First-principles data

Calculations on Rb2PbHfSe4 in P-1, No. 2 (P-1 order) with HSE06 yield a calculated energy gap of 2.3 eV.
With MACE-MPA-0 (machine-learned potential), we obtain for BaAl2ZrO6 in P21/c, No. 14 (+1.2% biaxial strain in the (001) plane) a mean atomic volume of 14 Å^3/atom.
Calculations on MgTaOs2 in P4/mmm with PBEsol+SOC yield an electronic DOS in a window of about ±0.2 eV centered on the Fermi energy of 0.662 states/eV per atom, a mean Fermi velocity ⟨v_F⟩ of 3.877 10⁵ m/s, a polycrystalline shear modulus in the Voigt-Reuss-Hill approximation of 108.5 GPa, a Young's modulus E in the Hill approximation of 277.6 GPa, a C11 of 362.8 GPa and a C12 of 171.2 GPa.
With HSE06, we obtain for Mn2RhN in P-6m2, No. 187 (remark: doubtful: it includes the strain energy of another functional's geometry) an E_f of 0.8 eV/atom.
With rev-vdW-DF2, we obtain for Mg2ZrTiIr2Zn2 in P-4m2, No. 115 a mean atomic volume of 16 Å^3/atom.
With HSE06, we obtain for K7Ag5Sb4O16 in P2, No. 3 a calculated minimum vertical band gap of 2.765 eV.
With PBEsol, we obtain for MgRh4ZnGa2 in P4/mmm, No. 123 (P4/mmm order with 33% unlike pairs) an electronic DOS in a window of about ±0.4 eV centered on the Fermi energy of 0.312 states/eV per atom and an energy difference ΔE with respect to the P4/mmm arrangement having 100% dissimilar-atom pairs of 13.94 meV/atom.
Calculations on NbMoO5 in P4/n, No. 85 (on the lattice of VMoO5) with PBEsol yield an electronic DOS in a window of about ±0.4 eV centered on the Fermi energy of 0.354 states/eV per atom.
Calculations on Ga3N2P in R3, No. 146 with r²SCAN yield an a-axis length of 5.908 Å, a lattice parameter c of 16.79 Å, a mass per unit volume of 5.266 g cm⁻³ and a mean nearest-neighbor separation of 2.029 Å.
Calculations on Hf3NbO8 in Cmmm, No. 65 with PBEsol+DMFT yield a maximum dynamically screened moment of a d shell in the paramagnetic state of 0.935 Bohr magnetons and a largest instantaneous d-shell magnetic moment of 1.479 Bohr magnetons.
Calculations on CuPtNiGa in P4/nmm, No. 129 with HSE06 yield a calculated energy gap of 0.0 eV.
With PBEsol, we obtain for FeSnPb in Ima2, No. 46 (spins ferromagnetic) a net magnetic moment μ of 0.6 μB/atom.
Calculations on a two-dimensional crystal of HfSn2S6 (+2.4% biaxial strain in its plane) with HSE06@PBE yield a calculated minimum vertical band gap of 2.286 eV.
Calculations on Pd8Ag in I4/mmm, No. 139 with EAM (force field) yield a mean atomic volume of 15 Å^3/atom.
With r²SCAN, we obtain for Al2Se3 in Pna21, No. 33 (at 3 GPa) (remark: doubtful) an electron effective mass m* of 0.40 mₑ.
In the lab, AuCl3 (P21/c) shows a volume of 26.81 Å³/atom (diffraction). Calculations on AuCl3 in P21/c, No. 14 with LDA yield a mean atomic volume of 24 Å^3/atom.
Calculations on Pb4SO3 in P-43m (on the lattice of Ba4SO3) with PBEsol (remark: doubtful: the gap is so narrow that the bands may be crossed or inverted) yield a calculated minimum vertical band gap of 0.305 eV.
Calculations on Ce2ZnNiN in P4/mmm, No. 123 with r²SCAN yield a calculated energy gap of 0.0 eV.
Calculations on SnGeS2Se2 in Cm, No. 8 (+2% biaxial strain in the (100) plane) with rev-vdW-DF2 (remark: doubtful: the gap is so narrow that the bands may be inverted) yield a hole effective mass (harmonic mean over directions) of 0.539 mₑ.
Calculations on C24H10F24N10Co2 in P-1, No. 2 with HSE06 yield a calculated energy gap of 4.2 eV.
With PBEsol, we obtain for Na4TiVF10 in C2/m, No. 12 a mean atomic volume of 14 Å^3/atom.
Calculations on ordered Ba0.5Sr0.5O2 in C2/m, No. 12 (at 8 GPa) with PBEsol+D3(BJ) yield a mean atomic volume of 14 Å^3/atom.
With LDA, we obtain for HfRuBr6 in P-31m, No. 162 a bulk modulus K of 21 GPa.
With HSE06, we obtain for BaOsFeO6 in P-31m, No. 162 a net magnetic moment μ of 0.3 μB/atom.